Calculated properties

When Ga2Sb (space group P63/mmc, hexagonal) (uniaxial strain ∥ [0001]: +2.4%) is calculated with PET-OMAD-S (machine-learned potential), the volume is 21.6 Å³/atom. We ran DFT-LDA on IrRh7 (space group Fm-3m) and found that its density of states within about 0.2 eV of the Fermi level is 1.250 states/eV per atom. When BaF6MnZn (space group P312, trigonal) is calculated with PBEsol+U (remark: doubtful), the hole mass (harmonic mean over directions) is 7.418 m_e. In the lab, Co2GaMn (Fm-3m) shows a highest zone-centre phonon of 260 cm⁻¹ (film, room-temperature infrared reflectance and transmittance). We ran PET-OMat-S (machine-learned potential) on Heusler Co2GaMn ((111) in-plane biaxial strain of +2%) (remark: without LO-TO splitting) and found that its top optical phonon is 262 cm-1.